Computed values

formula, space group, theory, average volume per atom [Å3/atom], lab value
La4N2Cl, R-3m, r2SCAN+rVV10, 23.6, -
LaCoGeN, P4/nmm, DFT (r2SCAN), 15.9, -
Mn2CrSbO6, R3, r2SCAN+U, 11.3, "Mn2CrSbO6 (P21/c): volume = 10.63 Å³/atom (300 K, diffraction)"
Ca₂AsI, R3̄m, r2SCAN+rVV10, 30.4, volume = 31.10 Å³/atom (diffraction)
BaTl₃, P6₃/mmc, revTPSS, 32.2, -
SrCoSbO₅, P2₁/c, DFT (r2SCAN), 12.9, -
RbScHBP2O9, P-1, DFT (r2SCAN), 12.4, "volume = 12.35 Å³/atom (293 K, diffraction)"
cubic Laves phase LuCo2, Fd-3m, DFT (r2SCAN), 14.6, volume = 15.06 Å³/atom (diffraction)
Co3Ni, P63/mmc, DFT (r2SCAN), 10.6, -
γ-P₃N₅, Imm2, DFT (r2SCAN), 9.4, volume = 9.25 Å³/atom (diffraction)
Sr₁₆V₁₂O₃₉, P1, r2SCAN+U, 12.5, -
ZrTaSb, I4/mmm, DFT (r2SCAN), 21.1, -
Cu₂HgSnTe₄, I4̄2m, r2SCAN+rVV10, 29.8, -
Rb₆O₂Te, P4/mmm, DFT (r2SCAN), 39.4, -
MnGe₂, I4/mcm, DFT (r2SCAN), 15.2, -
Zn₂TeO₅, Cmcm, DFT (r2SCAN), 12.3, -